First-principles data

| Compound | Symmetry | Case | expt. | Functional | Remark | Volume [Å³/atom] |
|---|---|---|---|---|---|---|
| NiCoGeSi | Pm, monoclinic | (001) biaxial strain, ε = -1% | - | PET-OMat-S (machine-learned potential) | - | 13 |
| Mn₃W₂Si | P6₃/mmc, hexagonal | in the ferromagnetic phase | - | DFT (PBEsol) | - | 12 |
| ordered SnS₁.₅Se₀.₅ | P3m1, trigonal | - | - | PBE+D3(BJ) | - | 23 |
| Ga₆SbPS₄ | C2/m, monoclinic | - | - | DFT (PBEsol) | - | 19 |
| Ti₂WTaSi₄ | Pmm2, orthorhombic | (100) biaxial strain, ε = +1% | - | DFT (PBEsol) | - | 15 |
| PtHfSe₄ | P3̄m1, trigonal | - | - | rev-vdW-DF2 | - | 23 |
| Cr₂LaBa₃O₈ | Amm2, orthorhombic | - | - | PBE+U | - | 15 |
| ordered Ga₀.₅Al₀.₅P | R3m, rhombohedral | - | - | DFT (PBEsol) | - | 20 |
| InTlN₂ | Cm, monoclinic | - | - | DFT (PBEsol) | - | 16 |
| AuLiSb | P4/nmm, tetragonal | (100) biaxial strain, ε = -3% | - | BLYP | - | 24 |
| Ag₅FBr₄ | I4/mmm, tetragonal | - | - | DFT (PBEsol) | - | 23 |
| ordered W₀.₅Mo₀.₅ | Cmmm, orthorhombic | - | - | DFT (PBEsol) | - | 16 |
| silica (SiO₂) | P6₂22, hexagonal | - | volume 13.23 Å³/atom (diffraction) | PBE+D3(BJ) | - | 14 |
| Mg2ZnO3 | C2/m | -1% biaxial strain in the (010) plane | - | DFT (PBEsol) | - | 9 |
| Cd3Zn3S4Se2 | P3m1 | -2% biaxial strain in the (0001) plane | - | DFT (PBE) | - | 24 |
| HfTi₂CN₂ | P3m1, trigonal | - | - | DFT (PBE) | - | 11 |
| ordered HfS₁.₇₅Se₀.₂₅ | P3m1, trigonal | - | - | PBE+D3(BJ) | - | 22 |
| ZnPtSeTe | P4/mmm, tetragonal | +1.2% [110] uniaxial strain | - | DFT (PBEsol) | - | 20 |
| L12 Cu₃Fe | - | - | - | EAM (force field) | not the ground state | 12 |
| lanthanum lutetium oxide (LaLuO₃) | P3m1, trigonal | +0.75% [112̄0] uniaxial strain | - | PET-OMat-S (machine-learned potential) | - | 15 |
| hexagonal diamond Sn | P63/mmc | - | Sn (I41/amd): volume 27.05 Å³/atom (diffraction) | DFT (r2SCAN) | - | 35 |
| Si₂CN₄ | Aea2, orthorhombic | (001) biaxial strain, ε = +1.2% | - | MACE-MPA-0+D3(BJ) (machine-learned potential) | - | 14 |
| Al₂InAs₃ | P3m1, trigonal | +2.4% [0001] uniaxial strain | - | DFT (LDA) | - | 24 |
| WN | P63mc | - | WN (P-6m2): volume 10.23 Å³/atom (diffraction) | MACE-MPA-0 (machine-learned potential) | - | 12 |